crystal & space group & functional & calculated E$_{g}$ [eV] & measured \\
\hline
Cr7Se9Br3 & P1 & DFT-r2SCAN & 0.34 & - \\
orthorhombic mercuric bromoiodide & Cmc2$_{1}$, No. 36 & DFT-HSE06 & 2.96 & HgIBr (alloy, Cmc21): band gap 2.7 eV (approximate absorption edge from UV-vis diffuse reflectance) \\